compound & symmetry & case & theory & theoretical minimum vertical band gap [eV] & expt. \\
\hline
MgTl2SiTe4 & I-42m & (100) surface, 16.7 Å film & TM & 1.008 & - \\
hexagonal ordered GaTe0.5Se0.5 & #186 & 2D sheet, thickness 1 layer & GW (G0W0 from r2SCAN) & 2.826 & GaTe0.5Se0.5 (alloy, monoclinic, C2/m): band gap 1.8 eV (nanostructure, photoluminescence) \\
Zn2SnO4 & Cmmm & - & HSE06 hybrid DFT & 2.589 & - \\
tetragonal LAH (LiAlH4) & #88 & (001)-oriented surface, 5.2 Å thick & HSE06 hybrid DFT & 5.545 & - \\